[r2SCAN] ZrB8 (No. 139): mean atomic volume = 9.8 Å^3/atom
[r2SCAN] Ir2AsO5 (Pnma): mean atomic volume = 11.5 Å^3/atom
[r2SCAN+rVV10] RuIrTaSe6 (No. 31): mean atomic volume = 21.4 Å^3/atom
[r2SCAN] Zr2SiN4 (Cmmm): mean atomic volume = 11.9 Å^3/atom
[r2SCAN] La2Mg3N4 (I4/mmm): mean atomic volume = 17.5 Å^3/atom
[r2SCAN] Fe3Cu5 (No. 12): mean atomic volume = 11.7 Å^3/atom
[r2SCAN] Li3NbO3 (No. 31), treated as non-magnetic: mean atomic volume = 9.3 Å^3/atom
[r2SCAN+rVV10] ZrAs2Se5 (No. 2): mean atomic volume = 26.1 Å^3/atom
[r2SCAN] YRhZnSi (No. 58): mean atomic volume = 17.6 Å^3/atom
[PBEsol] Cr2FeP3 (Pnma): mean atomic volume = 11.4 Å^3/atom
[r2SCAN+rVV10] PdIn2SiSe6 (No. 164): mean atomic volume = 24.6 Å^3/atom
[r2SCAN] PdH (Fm-3m): mean atomic volume = 8.6 Å^3/atom [experiment: volume 8.12 Å³/atom (diffraction)]
[r2SCAN] MnFe5 (No. 216): mean atomic volume = 12.2 Å^3/atom
[r2SCAN] Ni2Pd3 (No. 139): mean atomic volume = 13.4 Å^3/atom
[r2SCAN+rVV10] wurtzite MgO: mean atomic volume = 11.7 Å^3/atom [experiment: MgO (Fm-3m): volume 9.31 Å³/atom (296 K, diffraction)]
[r2SCAN] LiFeRhSn (No. 216): mean atomic volume = 14.8 Å^3/atom
[HSE06+D3] VSb2Se7 (P-1): mean atomic volume = 26.9 Å^3/atom
[r2SCAN] La5PbSi2O (No. 130): mean atomic volume = 28.7 Å^3/atom
[r2SCAN+U] Cd2MnO4 (No. 55): mean atomic volume = 11.5 Å^3/atom
[r2SCAN+rVV10] BiIr2O7 (No. 29): mean atomic volume = 11.6 Å^3/atom
[r2SCAN+U] Cu3ScO6 (Cmmm): mean atomic volume = 10.2 Å^3/atom
[r2SCAN+rVV10] Th5CdAs4 (No. 87): mean atomic volume = 27.7 Å^3/atom
[r2SCAN] MnGaSi (P4/mmm), no spin: mean atomic volume = 13.3 Å^3/atom
[r2SCAN] Ga7C (No. 12): mean atomic volume = 18.5 Å^3/atom
[r2SCAN] RbAg2F4 (P21/m): mean atomic volume = 16.4 Å^3/atom
[r2SCAN] BaSnNbN3 (No. 14): mean atomic volume = 17.4 Å^3/atom
[r2SCAN] YFeOs (Cmcm): mean atomic volume = 17.4 Å^3/atom
[r2SCAN+U] ordered Sr0.25Ca0.75MnO3 (No. 26): mean atomic volume = 10.5 Å^3/atom
[HSE06] Cu2FeF6 (P21/c): mean atomic volume = 11.9 Å^3/atom
[r2SCAN+U] AlVO3 (C2/c): mean atomic volume = 10.3 Å^3/atom
[r2SCAN] ZnNbN (No. 8): mean atomic volume = 12.3 Å^3/atom
[r2SCAN] Nb7B2 (Pmmn): mean atomic volume = 15.1 Å^3/atom